DFT results

According to PBEsol, Sc3Cu2Hg (P4/mmm) has a bulk elastic modulus of 95 GPa.
According to r2SCAN, cadmium ruthenium nickel carbide (CdRuNi₂C) (P4/mmm, #123) (+1.5% [100] uniaxial strain) has a volume per atom of 12.1 A^3/atom.
At the r2SCAN+D4 level, C6H10O3 (P32) (at 8 GPa) shows a volume per atom of 6.4 A^3/atom. In experiments on C6H10O3 (P32) at ambient pressure, the volume is 8.81 Å³/atom (180 K, diffraction).
At the r2SCAN+rVV10 level, Sc₄CoCu₂Ga intermetallic (R3̄m, #166) shows a formation energy from the elements of -0.39 eV per atom.
At the optB88-vdW level, Ru₄Cu₃Al₃ intermetallic (Cm, #8) (remark: doubtful: it includes the strain energy of another functional's geometry) shows a formation energy from the elements of -0.13 eV per atom.
According to MGGAC, ErIrSi3 (I4mm) (+1.6% uniaxial strain along [001]) has a calculated E_gap of 0.00 eV.
At the PET-OMat-S (machine-learned potential) level, potassium iron fluoride (KFeF₆) (R3̄, #148) shows a bulk elastic modulus of 18 GPa.
At the DD-r2SCANH level, C2H4Sb4 (Cc) shows a calculated E_g^dir of 2.321 eV.